crystal  space group  method  result  lab value
sodium copper tin selenide (NaCuSnSe2)  P63mc  DFT-HSE06  ΔEf -0.61 eV atom⁻¹  -
SrScF5  C2/c  DFT-r2SCAN  ΔEf -4.22 eV atom⁻¹  -
yttrium gold germanide (YAuGe)  P63/mmc  DFT-PBE  volume 21.6 Å³ per atom  YAuGe (P63mc): volume = 20.52 Å³/atom (diffraction)
Ta2ZnGa2Al3  P-4m2  DFT-r2SCAN  ΔEf -0.26 eV atom⁻¹  -
iron orthotitanate  I41/a  r2SCAN+U  D_calc 4.76 g/cm³; ΔE vs. competing phases 11 meV atom⁻¹  Fe2TiO4 (ulvöspinel, Fd-3m): density = 4.78 g/cm³ (specific gravity of mineral)
Sc4Ru3Cu4Zn7  P4/mmm  DFT-r2SCAN  net magnetic moment μ 0.00 μB per atom  -
B2SeS  R3m  HISS  calculated Eg (HISS) 3.27 eV; calculated HISS minimum direct gap minus fundamental gap 1.37 eV  -
intermetallic YbBe2  Fd-3m  DFT-r2SCAN  volume 14.6 Å³ per atom  -